First-principles data

compound, space group, expt., theory, average volume per atom [Å³ per atom]
Nb3V3Pt2, R32, -, MACE-MPA-0 (machine-learned potential), 15.8
Cu3Au-type VIr3, -, volume = 13.85 Å³/atom (diffraction), DFT-PBEsol, 13.7
Hf4Cu11Ni, Cm, -, PET-OMat-S (machine-learned potential), 14.0
Sc2CoAs, Amm2, -, hybrid DFT (HSE06), 17.2
Rb2MgClBr3, Immm, -, hybrid DFT (HSE06), 33.0
AuCu2SiS4, I-42m, -, DFT (r2SCAN), 18.5
Zn4TeS3, P-43m, -, DFT-PBEsol, 21.3
AgTlO2, R-3m, -, r2SCAN+D4, 16.1
Nb4Co3IrPb4, P-43m, -, HISS, 18.3
TaNb2Mo13, P4/mmm, -, hybrid DFT (HSE06), 15.8
BaSrMgZnN, Pmmm, -, DFT (r2SCAN), 25.9
Sc6Te5, C2/m, -, hybrid DFT (HSE06), 25.5
Zr5NbC6, C2/m, -, DFT-PBEsol, 12.4
VAs4, C2/c, -, SevenNet-0 (machine-learned potential), 19.5
IrRu3Cu2, P-3m1, -, MACE-MPA-0 (machine-learned potential), 13.6
Sr2TaTiNi2As4, C222, -, r2SCAN+rVV10, 20.2